Computed values

Ag7F5 in P-1 by hybrid DFT (HSE06) → magnetization M 0.0 μ_B/atom
Heusler Co$_2$TaAl by DFT (r2SCAN) → magnetization M 0.5 μ_B/atom [lab value: saturation moment per atom 0.375 μB]
Ba2Sr2NiO5 in R-3m by r²SCAN+U → magnetization M 0.2 μ_B/atom
L21 Cu$_2$TiIn by DFT (PBE) → magnetization M 0.0 μ_B/atom
YGe$_2$ in I4$_1$/amd, No. 141 by DFT (r2SCAN) → magnetization M 0.0 μ_B/atom
Pb$_2$AlSbO$_6$ in Fm$\bar{3}$m, No. 225 by DFT (r2SCAN) → magnetization M 0.0 μ_B/atom
ThNi$_2$P$_2$ in Pnma, No. 62 by DFT (r2SCAN) → magnetization M 0.0 μ_B/atom
HfS$_2$ in P$\bar{3}$m1, No. 164 by DFT (PBE) → magnetization M 0.0 μ_B/atom
LuSb2O4Br in P4/mmm by DFT (r2SCAN) → magnetization M 0.0 μ_B/atom
Na$_3$CuSeCl$_2$ in P6$_3$/mmc, No. 194 by r²SCAN+rVV10 → magnetization M 0.0 μ_B/atom
CsFeO(SO$_4$) in P2$_1$, No. 4 by DFT (r2SCAN) → magnetization M 0.0 μ_B/atom
ThMnGe2 in Cmcm by DFT (r2SCAN) → magnetization M 0.0 μ_B/atom